Computed values

| crystal | symmetry | lab value | functional | result |
|---|---|---|---|---|
| BaZnGaSn2 | I-4m2 | - | r²SCAN | volume 26.9 Å³/atom |
| Mn2PdH | I-4m2 | - | r2SCAN, from the Fermi surface | mean plasma frequency 4.42 eV |
| GaO(OH) | R3m | GaO(OH) (Pnma): formation enthalpy -705.1 kJ/mol (powder, from solubility measurements and heat-capacity entropy) | GGA-PBEsol | energy of formation -1.65 eV/atom |
| Ca2Pt | Fm-3m | - | linear response in PBEsol | electron-phonon coupling λ 0.08 |